First-principles data

At the DFT-r2SCAN level, Ru₆Zn₅P in Immm shows a heat of formation of -0.07 eV/atom. At the PBEsol+D3(BJ) level, B2 LuZn in Pm3̄m shows an average volume per atom of 19.3 A^3/atom. In experiments on it, the volume is 21.27 Å³/atom (diffraction). According to DFT-HSE06, IrSbTe in P2₁3 (under biaxial strain of -1% in the (111) plane) has an average volume per atom of 21.6 A^3/atom. At the DFT (LDA) level, ICl₃ in P1̄ (at 0.5 GPa) shows a theoretical minimum vertical band gap of 1.580 eV. According to MACE-MPA-0 (machine-learned potential), TiWAl10 in P312 (+1.5% biaxial strain in the (0001) plane) has an average volume per atom of 15.7 A^3/atom. At the DFT-HSE06 level, Rb3FeO4 in I4/mmm (on the lattice of K3FeO4) (remark: doubtful: two programs disagree under PBEsol) shows a maximum local spin moment of 3.150 Bohr magnetons. At the G0W0+BSE level, Na₃SF in Pm3̄m shows a median of the energy distribution of optical transitions of 7.388 eV. According to rigid-ion Morse (force field), Sr3ZrTi2O9 in P-3m1 (remark: without LO-TO splitting) has a highest optical phonon frequency at Γ of 899 1/cm.